First-principles data

Task: estimate the DFT-PBEsol result for orthorhombic NiCoFe2 (#47) (+0.5% [010] uniaxial strain).
Answer: density of states within about 0.2 eV of the Fermi level 1.103 states/eV per atom, mean Fermi velocity 2.803 10⁵ m/s, spin polarisation near the Fermi level -36.64 % and largest spin moment on one atom 2.477 μB

Task: estimate the DFT-PBE result for rhombohedral AlGaO3 (#155).
Answer: mean electron mass 0.30 m_e

Task: estimate the PET-OMAD-S (machine-learned potential) result for orthorhombic Sn4Au (#68) (-1.2% [001] uniaxial strain).
Answer: volume 24.7 Å³/atom
Experimentally, unstrained Sn4Au (Aea2) has a volume of 24.84 Å³/atom (diffraction).

Q: What does DFT-PBE give for Si (Ia-3)?
A: The volume is 18.5 Å³/atom.
Experiment gives it a volume of 18.26 Å³/atom (diffraction).

Q: What does DFT-PBEsol give for orthorhombic Zn3MgO4 (#25) (-1.6% [100] uniaxial strain)?
A: The mean electron mass is 0.21 m_e.

Q: What does PET-OMat-S (machine-learned potential) give for hexagonal TiO2 (#180) (-1% equibiaxial strain in (10-10))?
A: The volume is 20.1 Å³/atom.
In the lab, unstrained TiO2 (P42/mnm) shows a volume of 10.41 Å³/atom (diffraction).

Task: estimate the DFT-PBE result for dhcp Co.
Answer: volume 10.9 Å³/atom
As measured, Co (Fm-3m) has a volume of 11.13 Å³/atom (diffraction).

Q: What does DFT-PBE give for monoclinic VSeO4 (#14) (FM spin arrangement) (remark: doubtful: it includes the strain energy of another functional's geometry)?
A: The energy of formation is -1.50 eV/atom.

Task: estimate the DFT (r2SCAN) result for a nanosheet of Mo2ZrO8 (in-plane uniaxial ε = +3.2%, ⊥ shortest lattice translation).
Answer: electron affinity 5.50 eV

Q: What does DFT (LDA) give for hexagonal GeS (#186) (remark: without LO-TO splitting)?
A: The top optical phonon is 337 cm-1.

Task: estimate the MACE-MPA-0+D3(BJ) (machine-learned potential) result for HfZr3O8 (P1) (-3% uniaxial strain along [001]).
Answer: volume 11.7 Å³/atom

Q: What does DFT (LDA) give for trigonal Se (P3221) (-2% biaxial strain in the (0001) plane)?
A: The volume is 22.2 Å³/atom.
Measurements on unstrained Se (P3121) find a volume of 26.10 Å³/atom (diffraction).